Calculated properties

In experiments on LiInSe2 (Pna21), the band gap is 2.86 eV. According to revTPSS, chalcopyrite LiInSe2 has a calculated minimum direct band gap of 1.872 eV.
At the DFT-LDA level, PbGePBr (Pmn21) shows a calculated minimum direct band gap of 0.957 eV.
According to DFT (PBE), ordered Sn0.5Ge0.5O2 (I-4m2) has a calculated minimum direct band gap of 1.617 eV.
At the PBE+D3(BJ) level, a sheet of tantalum rhenium sulfide TaReS4 (Pm) (1 layer) shows a calculated minimum direct band gap of 1.556 eV.
At the DFT (PBE) level, a (0001) slab of rubidium molybdenum telluride RbMo3Te3 (P63/m) (9.1 Å film) shows a calculated minimum direct band gap of 0.200 eV.
When Al2O3 (R-3c) is measured, the band gap is 8.8 eV (α, 300 K). According to HSE06@PBE, sapphire (Al2O3) has a calculated minimum direct band gap of 7.686 eV.
When bulk Ta2O5 (Amm2) is measured, the band gap is 4.0 eV (powder, diffuse reflectance). At the HSE06@PBE level, a (001) slab of tantalum oxide Ta2O5 (C2/m) (10.3 Å film) shows a calculated minimum direct band gap of 4.121 eV.
At the HSE06@PBE level, Ga3P2As (P3m1) shows a calculated minimum direct band gap of 2.082 eV.
According to r2SCAN meta-GGA, the (110) surface of CaC2-I (I4/mmm) (8.1 Å film) has a calculated minimum direct band gap of 2.358 eV.
As measured, bulk Sb2Se3 (orthorhombic, Pnma) has a smallest direct gap of 1.17 eV (298 K). At the PBE+D3 level, a sheet of Sb2Se3 (Pnma) (2 layers) shows a calculated minimum direct band gap of 0.908 eV.
According to PBE0@PBE, a sheet of Bi3SbTe6 (Cm) (3 layers) has a calculated minimum direct band gap of 1.306 eV.
According to PW91, SnPb2S3 (Immm) (remark: doubtful: the gap is so narrow that the bands may be crossed or inverted) has a calculated minimum direct band gap of 0.046 eV.
Experiment gives bulk TlInS2 (layered, C2/c) a smallest direct gap of 2.58 eV (10 K, absorption and reflection spectroscopy). At the WC level, a TlInS2-II(11-20) slab (R-3m) (5.8 Å film) shows a calculated minimum direct band gap of 0.784 eV.
According to r2SCAN meta-GGA, the (100) surface of In3Al2As2Sb3 (Imm2) (6.7 Å film) has a calculated minimum direct band gap of 0.741 eV.
According to HSE06@PBE, ordered Mg0.75Zn0.25S (P4/mmm) has a calculated minimum direct band gap of 2.757 eV.
In experiments on GaPO4 (P3121), the band gap is 7.1 eV. According to DFT (PBE), GaPO4 (C2221) has a calculated minimum direct band gap of 4.642 eV.
In experiments on bulk Sb2SeTe2 (alloy, R-3m), the band gap is 0.42 eV (98 K, FTIR). At the HSE06@PBE level, a sheet of Sb2SeTe2 (Pm) (1 layer) shows a calculated minimum direct band gap of 1.240 eV.
Measurements on MgGeN2 (Pna21) find a band gap of 4.28 eV (film, optical transmittance). According to PBE0@PBE, a MgGeN2(11-20) slab (P3m1) (9.6 Å film) has a calculated minimum direct band gap of 2.780 eV.
At the PBE+D3(BJ) level, an AgBi2S3Br(010) slab (P21/m) (8.0 Å film) shows a calculated minimum direct band gap of 0.860 eV.
According to HSE06 hybrid DFT, hexagonal MoSi2 has a calculated minimum direct band gap of 1.132 eV.
In the lab, Cd0.5Zn0.5S0.5Se0.5 (wurtzite, P63mc) shows a band gap of 2.43 eV (film, 300 K, optical transmission). According to DFT (PBE), an ordered Cd0.5Zn0.5S0.5Se0.5(11-20) slab (R3m) (8.2 Å film) has a calculated minimum direct band gap of 1.707 eV.
According to r2SCAN+D3(BJ)-ATM, a sheet of Be2PI (R3m) (3 layers) (remark: doubtful: the gap is so narrow that the bands may be crossed or inverted) has a calculated minimum direct band gap of 1.204 eV.
Experiment gives bulk InP (cubic (-43m), F-43m) a band gap of 1.35 eV. At the DFT (PBEsol) level, a zincblende InP(110) slab (12.5 Å film) shows a calculated minimum direct band gap of 1.075 eV.
According to MS2, HfSi4C5 (I-4) has a calculated minimum direct band gap of 2.189 eV.
As measured, PbO (P4/nmm) has a smallest direct gap of 2.84 eV (300 K, optical absorption). At the DFT-LDA level, the lead oxide PbO (P4/nmm) shows a calculated minimum direct band gap of 2.026 eV.
Experimentally, bulk In2O3 (bixbyite, Ia-3) has a band gap of 2.9 eV. According to HSE06@PBE, a rh-In2O3(0001) slab (9.7 Å film) has a calculated minimum direct band gap of 2.801 eV.
Experiment gives InN (F-43m) a band gap of 0.61 eV (zincblende, direct). At the HSEsol level, cubic InN shows a calculated minimum direct band gap of 0.311 eV.
At the PBE0@PBE level, a (110) film of potassium chloride KCl (about 11 Å thick) shows a calculated minimum direct band gap of 6.304 eV.
According to PBE+D3(BJ), a sheet of MgH4ZnO4 (P2/m) (2 layers) has a calculated minimum direct band gap of 2.638 eV.
In experiments on bulk CsI (Pm-3m), the band gap is 6.4 eV. According to DFT (PBE), the (110) surface of CsI (Fm-3m) (16.7 Å film) has a calculated minimum direct band gap of 3.429 eV.
At the HSE06 hybrid DFT level, a B2AsSb(11-20) slab (R3m) (8.9 Å film) shows a calculated minimum direct band gap of 1.281 eV.
As measured, bulk Si (Fd-3m) has a smallest direct gap of 3.4 eV (300 K). At the WC level, a diamond cubic Si(001) slab (8.2 Å film, hydrogen-capped) shows a calculated minimum direct band gap of 1.413 eV.